Calculated properties

PET-MAD-S 1.6 (machine-learned potential) gives CdPbS2 in Pmmn a formation energy per atom of -0.71 eV atom⁻¹.
MACE-MPA-0 (machine-learned potential) gives CoCuBaAs₂ in I-4m2, No. 119 (-1% biaxial strain in the (001) plane) an E_strained − E_unstrained of 0.802 meV per atom and an average in-plane normal stress (+ tensile, − compressive) of -0.619 GPa.
PBE gives Co₂Ir in P3m1, No. 156 (at 3 GPa) a unit cell dimension a of 2.634 Å, a lattice parameter c of 12.23 Å, a ρ_calc of 14.02 g cm⁻³, an average nearest-neighbor distance ⟨dNN⟩ of 2.516 Å, a minimum first-shell coordination distance d_min of Ir of 2.578 Å and a longest Ir–neighbour distance in the first coordination sphere of 2.634 Å.
In the lab, SnS2 (P-3m1) shows a smallest direct gap of 2.88 eV (optical measurement). r2SCAN predicts that tin disulfide in Fd-3m, No. 227 has a theoretical lowest direct bandgap of 1.606 eV.
PBE gives ordered Ta₀.₅Nb₀.₅Se₄ in P422, No. 89 (-1.5% biaxial strain in the (001) plane) a unit cell dimension a of 5.898 Å, a lattice parameter c of 6.494 Å, a ρ_calc of 6.658 g cm⁻³, an average nearest-neighbor distance ⟨dNN⟩ of 2.574 Å, a minimum first-shell coordination distance d_min of Ta of 2.682 Å and a longest Ta–neighbour distance in the first coordination sphere of 2.682 Å.
r2SCAN predicts that VNb₃TaN₅ in R3m, No. 160 has a formation energy per atom of -1.11 eV atom⁻¹.
Experimentally, unstrained PtCo (tetragonal, P4/mmm) has a saturation moment per atom of 1.18 μB. revTPSS gives L11 PtCo (-4.5% uniaxial strain along [0001]) a net magnetic moment μ of 1.09 μ_B/atom.
rev-vdW-DF2 predicts that MoWSe₂Te₂ in P-6m2, No. 187 has a VRH shear modulus G of 34.36 GPa, an E_VRH of 82.37 GPa, an elastic modulus C11 of 157.4 GPa, an elastic modulus C12 of 34.24 GPa and an elastic modulus C13 of 11.97 GPa.
PBE predicts that Cu3Au-type InLa₃ (-1% biaxial strain in the (110) plane) (remark: without LO-TO splitting) has a highest Γ-point phonon frequency of 104 1/cm.
When AlAs (F-43m) is measured, the volume is 22.67 Å³/atom (diffraction). GFN1-xTB (tight binding) predicts that wurtzite aluminum arsenide in P6₃mc, No. 186 has a V/N of 21.7 Å^3/atom.
r2SCAN+rVV10 predicts that RuPd₅Ge₃ in Amm2, No. 38 (remark: doubtful: it includes the strain energy of another functional's geometry) has a formation energy per atom of -0.42 eV atom⁻¹.
PBEsol predicts that TaNbAsP in Imm2 (+2.25% shear strain between [001] and [010]) (remark: doubtful) has a mean density of states in a window of roughly ±0.2 eV centred on EF of 0.143 states/eV per atom.
When ZnSiP2 (I-42d) is measured, the formation enthalpy is -123.9 kJ/mol, or -0.321 eV/atom. PET-OMat-S (machine-learned potential) gives zinc silicon phosphide in R3m, No. 160 a formation energy per atom of -0.21 eV atom⁻¹.
PBEsol gives CdLi₃Na₃Br₈ in C2/m, No. 12 (-0.75% biaxial strain in the (100) plane) an electron effective mass m* of 0.37 m0.
PBE gives Al₂LuLaO₆ in I-42m, No. 121 a directional harmonic mean hole mass ⟨1/mh*⟩⁻¹ of 1.108 m0.
LDA gives antifluorite potassium selenide in Fm-3m, No. 225 (remark: doubtful) a directional harmonic mean hole mass ⟨1/mh*⟩⁻¹ of 2.733 m0.
PBE gives YScTa2O8 in C2 (+1% biaxial strain in the (001) plane) an E_strained − E_unstrained of 1.357 meV per atom and an average in-plane normal stress (+ tensile, − compressive) of 2.126 GPa.
MACE-MPA-0+D3(BJ) (machine-learned potential) predicts that Ge2S3Se in P3m1 (remark: doubtful: the cell is unstable against strain in DFT) has an incompressibility of 40 GPa.
MACE-MPA-0 (machine-learned potential) predicts that AlBSb₂ in R3m, No. 160 has a lowest optical phonon frequency at Γ (imaginary shown as negative) of 64.31 1/cm.
PBE predicts that lanthanum lutetium oxide in R-3c, No. 167 (remark: doubtful) has an electron effective mass m* of 5.22 m0.
HSE06@PBE gives LiH₂OI in Cmcm, No. 63 a theoretical bandgap energy of 4.80 eV.
PBE gives Si₂As₂O in Cmc2₁, No. 36 an electron effective mass m* of 0.39 m0.
PBE predicts that AlCo₄CuSe₈ in F-43m, No. 216 (-0.5% uniaxial strain along [111]) (remark: doubtful: the gap is so narrow that the bands may be inverted) has an electron effective mass m* of 0.40 m0.
PBE gives Al₃NiCoRu in P4mm, No. 99 a V/N of 12.5 Å^3/atom.
HSE06@PBE predicts that CdPbTe₂ in I4/mcm, No. 140 (at 1.5 GPa) has a theoretical bandgap energy of 0.66 eV.
GFN1-xTB (tight binding) predicts that Ru₃NbO₈ in R-3, No. 148 (-1.2% uniaxial strain along [1-100]) has a V/N of 9.9 Å^3/atom.
Measurements on Lu2O3 (Ia-3) find a Poisson's ratio of 0.287 (polycrystal, 95.7% dense, 293 K, sonic resonance). Measurements on Lu2O3 (Mn2O3 type, Ia-3) find a longitudinal speed of sound of 5.073 km/s (polycrystal, 293 K, 96% dense, resonance), a transverse speed of sound of 2.772 km/s (polycrystal, 293 K, 96% dense, resonance) and a Debye temperature of 376.1 K (polycrystal, 293 K, from elastic constants, 96% dense). r2SCAN+D3(BJ) predicts that lutetium oxide in R-3, No. 148 has an elastic modulus C33 of 177.6 GPa, an elastic modulus C44 of 65.13 GPa, a Poisson's ratio from the Hill-averaged bulk and shear moduli of 0.263, a speed of sound (longitudinal, polycrystalline) of 5.077 km s⁻¹, an isotropic aggregate VS of 2.880 km s⁻¹ and a θD^el of 393.1 K.
PET-OMAD-S (machine-learned potential) gives InScYN₃ in I4mm, No. 107 (-1% biaxial strain in the (100) plane) a V/N of 12.6 Å^3/atom.
As measured, BeCl2 (phase not stated) has a density of 1.89 g/cm³. r2SCAN+D3(BJ) gives beryllium chloride in Fm-3m, No. 225 a ρ_calc of 2.517 g cm⁻³, an average nearest-neighbor distance ⟨dNN⟩ of 2.577 Å, a unit cell dimension a of 5.952 Å and a shortest interatomic distance involving Be of 2.577 Å.
SCAN predicts that MnWAl2 in P4/mmm has a net magnetic moment μ of 0.76 μ_B/atom.
PBEsol predicts that LaScAl2O6 in P4/mmm (remark: doubtful: it includes the strain energy of another functional's geometry) has a formation energy per atom of -3.21 eV atom⁻¹.
PBE+D3(BJ) predicts that WReVNbS₈ in Pmm2, No. 25 has a formation energy per atom of -0.91 eV atom⁻¹.